DFT results

| crystal | symmetry | system | method | remark | result | experiment |
|---|---|---|---|---|---|---|
| Ga3B3N4P2 | No. 156 | - | rev-vdW-DF2 | - | atomic volume 11.9 A^3/atom | - |
| ordered Ge0.2Si0.8C | No. 8 | (100) in-plane biaxial strain of +3% | PET-OMat-S (machine-learned potential) | - | E(ε) − E(0) 20.54 meV atom⁻¹; average in-plane normal stress (+ tensile, − compressive) 9.690 GPa | - |
| Al2GaB2N5 | No. 160 | R3m ordering, 12% unlike pairs | DFT-PBEsol | - | enthalpy of formation -0.89 eV per atom | - |
| PtVTi2Si4 | No. 6 | pressure: 4 GPa | DFT-PBEsol | - | atomic volume 13.9 A^3/atom | - |
| HfMoCN | R3m | - | DFT-r2SCAN | - | enthalpy of formation -0.92 eV per atom | - |
| NbTaO5 | No. 11 | (001) in-plane biaxial strain of -0.8% | HSE06@PBE | - | calculated Eg 4.03 eV | - |
| SnZrHfS6 | No. 156 | (0001) in-plane biaxial strain of +1% | PBE+D3(BJ) | - | strain component in the direction normal to (0001) -0.494 % | - |
| ordered MoSSe0.5Te0.5 | No. 156 | - | PBE+D3(BJ) | - | lattice constant a 3.263 Å; length of lattice vector c 25.22 Å; calculated density 6.605 g/cm³; average nearest-neighbor distance ⟨dNN⟩ 2.489 Å | - |
| PbCaF4 | No. 166 | - | DFT-PBE | - | Debye temperature derived from elastic moduli 283.3 K | - |
| TiCd2GeO6 | No. 146 | (0001) in-plane biaxial strain of +2% | AM05 | - | E(ε) − E(0) 9.501 meV atom⁻¹; average in-plane normal stress (+ tensile, − compressive) 6.623 GPa | - |
| Sn4Au3InCu4 | No. 99 | (001) in-plane biaxial strain of +1.6% | WC | - | density of electronic states g(E) within roughly 0.4 eV on either side of the Fermi level 0.333 states/eV per atom | - |
| FeNiB2 | I-4m2 | -4.5% biaxial strain in the (110) plane, other dimensions held | DFT-PBEsol | - | density of electronic states g(E) within roughly 0.2 eV on either side of the Fermi level 0.558 states/eV per atom; DOS spin polarization near EF -63.32 %; largest on-site spin moment 0.775 μ_B; E(ε) − E(0) 82.87 meV atom⁻¹; average in-plane normal stress (+ tensile, − compressive) -42.77 GPa | - |
| SrCaMoWO8 | I-4 | - | DFT-PBEsol | - | mh* (harmonic average over directions) 2.373 m₀ | - |
| rock salt yttrium monotelluride | No. 225 | - | DFT (LDA) | - | enthalpy of formation -1.43 eV per atom | - |
| MgPbS2 | Pmmn | - | DFT-PBEsol | - | K0 65 GPa | - |
| SnIn | No. 67 | -4.5% biaxial strain in (100), no Poisson relaxation | DFT-PBE | doubtful | E(ε) − E(0) 32.83 meV atom⁻¹ | - |
| orthorhombic lanthanum scandate | - | (001) in-plane biaxial strain of -1% | PET-OMat-S (machine-learned potential) | - | atomic volume 13.4 A^3/atom | unstrained LaScO3 (Pnma): volume 13.31 Å³/atom (diffraction) |
| ZrMoN2 | P-3m1 | - | DFT-PBEsol | without LO-TO splitting | top zone-centre optical mode 572 cm⁻¹ | - |
| La2MgS4 | No. 227 | - | PET-OMat-S (machine-learned potential) | - | lowest optical phonon frequency at Γ (imaginary shown as negative) 27.80 cm⁻¹ | - |
| TiNbRu2 | P4/mmm | +3.6% shear strain between [110] and [001] | revTPSS | - | density of electronic states g(E) within roughly 0.2 eV on either side of the Fermi level 0.773 states/eV per atom; mean Fermi velocity ⟨vF⟩ 3.289 10⁵ m/s | - |
| Sn2LaCsS6 | No. 123 | - | DFT-PBE | - | density of electronic states g(E) within roughly 0.2 eV on either side of the Fermi level 0.167 states/eV per atom | - |
| AlCo4Eu | No. 191 | - | PBE+U | - | atomic volume 14.9 A^3/atom | - |
| GaAu2Gd2P | No. 187 | - | DFT-r2SCAN | - | magnetic moment per atom 2.42 μB per atom | - |
| Ta2Nb2S5Te3 | Cm | - | PBE+D3(BJ) | - | atomic volume 21.2 A^3/atom | - |